Crystal  Space group  Case  Theory  Remark  Result  measured
rhombohedral Ba2OS  R-3m, no. 166  ε_biax = +2% in the (0001) plane, all other strains zero  PBE+D3(BJ)  -  theoretical Eg 2.16 eV  -
C54 titanium disilicide  -  -  PBE  -  N(E) within ~0.2 eV of EF 0.366 states/eV per atom  -
trigonal ordered GaTe0.25Se0.75  P3m1, no. 156  [11-20] axis strained uniaxially by -1.2%  PBE+D3(BJ)  -  CBM effective mass 0.10 m_0  -
hexagonal NbMoSe4  P-6m2, no. 187  -  PBE+rVV10L  -  N(E) within ~0.2 eV of EF 0.463 states/eV per atom  -
trigonal tellurium  -  [0001] axis strained uniaxially by +2.4%  rev-vdW-DF2  -  theoretical Eg 0.00 eV  unstrained Te (hexagonal, P3121): band gap = 0.34 eV
trigonal Mo2S2SeTe  P3m1, no. 156  [11-20] axis strained uniaxially by -2%  PBE+D3(BJ)  -  theoretical Eg 0.21 eV  -
cubic GeS (germanium(II) sulfide)  Fm-3m, no. 225  constrained to the GeSe lattice  r²SCAN  -  theoretical Eg (direct) 0.356 eV  unstrained GeS (Pnma): smallest direct gap = 1.6 eV (single crystal, room-temperature absorption)
orthorhombic SnGeSi4  Imm2, no. 44  -  PBE  -  CBM effective mass 0.29 m_0  -
rhombohedral Ca2F3Cl  R3m, no. 160  external pressure of 2 GPa  PBE  -  CBM effective mass 0.58 m_0  -
SnGeN2  I-42d  at 4 GPa  PBE  -  V/N 14.4 Å^3/atom  -
trigonal Ga2In2Se3Te  P3m1, no. 156  -  r²SCAN+D3(BJ)  -  formation energy from the elements -0.57 eV/atom  -
trigonal Zn5CdS3Se3  P3m1, no. 156  -  PBE  -  direction-averaged hole mass mh (harmonic mean) 0.322 m_0  -
rhombohedral AlCu2Ni  R-3m, no. 166  -  MACE-MPA-0 (machine-learned potential)  -  V/N 12.5 Å^3/atom  -
TaS2 (tantalum disulphide)  -  2D sheet, isotropic in-plane strain of +1%  SevenNet-0 (machine-learned potential)  -  lowest ω_opt(Γ) (< 0 if imaginary) 120.7 cm-1  -
Sn2Pb2I7Br  -  2D sheet, isotropic in-plane strain of +4%  PBE  -  mean nearest-neighbour distance 3.196 Å; vertical distance between the top and bottom atoms 3.561 Å; d_min(I–first shell) 3.223 Å; d_max from I to its first coordination shell 3.335 Å  -
monoclinic ordered Sn0.25Ge0.75O2  C2/m, no. 12  -  LDA  -  cell length a 8.891 Å; b 5.915 Å; cell length c 4.485 Å; volumetric mass density 6.542 g cm⁻³; mean nearest-neighbour distance 1.895 Å; lattice parameter β (conventional cell) 90.70 °  -
Ag3In3SnSb  Pmm2  +1.2% uniaxial strain along [010]  r²SCAN  -  N(E) within ~0.2 eV of EF 0.354 states/eV per atom  -
WTeO6  P21  -  PET-OMat-S (machine-learned potential)  -  K0 123 GPa  -
trigonal ordered Ge0.25Si0.75O2  P3, no. 143  external pressure of 1.5 GPa  PET-OMAD-S+D3(BJ) (machine-learned potential)  -  V/N 15.2 Å^3/atom  -
BN (boron nitride)  -  2D sheet, isotropic in-plane strain of +0.75%  HSE06@PBE  -  theoretical Eg (direct) 6.069 eV  -
VSSe  -  sheet, +1% biaxial strain in its plane  rSCAN  doubtful  work function φ 5.37 eV  -
trigonal Ga2InLuO6  P-3m1, no. 164  -  SevenNet-l3i5 (machine-learned potential)  -  V/N 12.1 Å^3/atom  -
Cs4Au6S5  P31m  +1.5% biaxial strain in the (0001) plane  PBEsol  -  CBM effective mass 0.72 m_0  -
tetragonal RuCaPbO4  I4mm, no. 107  -  r²SCAN  -  N(E) within ~0.2 eV of EF 0.460 states/eV per atom  -